Computed values

BiVO8Se2 (space group #14) by DFT (PBE) (remark: it relaxed far from the starting structure) → enthalpy of formation -1.33 eV per atom
InBr3 (indium(III) bromide) (space group #12) by r2SCAN meta-GGA → enthalpy of formation -1.02 eV per atom [experiment: formation enthalpy = -97.2 kcal/mol (298 K)]
Cr23C6 (space group #225) by PET-OMATPES (a learned potential that was trained on r2SCAN), at its own relaxed structure and not DFT's → enthalpy of formation -0.09 eV per atom [experiment: formation enthalpy = -289.9 kJ/mol, or -0.1036 eV/atom (298 K, adiabatic oxygen combustion calorimetry)]
NdB6 (neodymium hexaboride) (space group #221) by revTPSS → enthalpy of formation -0.51 eV per atom [experiment: formation enthalpy = -327 kJ/mol (at 298 K)]